Simulation summary

When ordered NiTe<sub>0.25</sub>S<sub>1.75</sub> (R3) is calculated with r²SCAN, the density is 4.94 g/cm³, the energy above competing phases is 66 meV/atom and the cohesive energy is 3.81 eV/atom.
When CaCu5-type GdCu<sub>5</sub> is calculated with GGA-PBE, the shear modulus is 41 GPa and the Young's modulus is 109 GPa.
When KNaPrTaO<sub>5</sub> (P4/nmm) is calculated with r2SCAN+rVV10, the shear modulus is 40 GPa and the Young's modulus is 105 GPa.
When GdPt<sub>2</sub>Si (Pnma) is calculated with r²SCAN, the formation energy is -1.19 eV per atom.
When CuMo<sub>3</sub>S<sub>3</sub> (P6<sub>3</sub>/mmc) is calculated with r²SCAN, the volume is 20.9 Å³ per atom.
We ran r2SCAN+rVV10 on CsNiWBr<sub>6</sub> (F-43m) and found that its volume is 30.7 Å³ per atom.
When SrAl<sub>2</sub>Si<sub>2</sub> (I4/mmm) is calculated with r²SCAN, the density is 3.08 g/cm³, the energy above competing phases is 63 meV/atom, the cohesive energy is 3.96 eV/atom and the states at Fermi level is 0.14 per eV per atom.
When Na<sub>2</sub>TlBi (Fm-3m) is calculated with r²SCAN, the bulk modulus is 25 GPa.
When sodium manganese trichloride (NaMnCl<sub>3</sub>) (R-3) is calculated with r2SCAN+U, the density is 2.61 g/cm³ and the energy above competing phases is 5 meV/atom. When it is measured, the density is 2.62 g/cm³ (ilmenite type, 293 K, immersion in toluene).
When ordered VBr<sub>2.5</sub>Cl<sub>0.5</sub> (Fdd2) is calculated with r2SCAN+U+rVV10, the density is 4.14 g/cm³ and the energy above competing phases is 4 meV/atom.
We ran GGA-PBEsol on rhombohedral KNbO3 (R3m) and found that its volume is 12.8 Å³ per atom. In experiments on KNbO3 (P4mm), the volume is 12.98 Å³/atom (diffraction).
We ran r2SCAN+rVV10 on layered perovskite K<sub>2</sub>MgF<sub>4</sub> and found that its magnetic moment is 0.00 μB per atom.
When IrAsI (P-3m1) is calculated with HSE, the calculated least direct gap is 1.84 eV.
When CsNpO<sub>4</sub> (P2<sub>1</sub>/c) is calculated with GGA-PBE, the magnetic moment is 0.00 μB per atom.
We ran r²SCAN on Ni2Si (I4/mcm) and found that its volume is 11.1 Å³ per atom. In the lab, Ni2Si (P63/mmc) shows a volume of 10.22 Å³/atom (diffraction).
We ran r²SCAN on Cs<sub>3</sub>Au<sub>3</sub>Sb<sub>2</sub> (R-3m) and found that its volume is 37.8 Å³ per atom.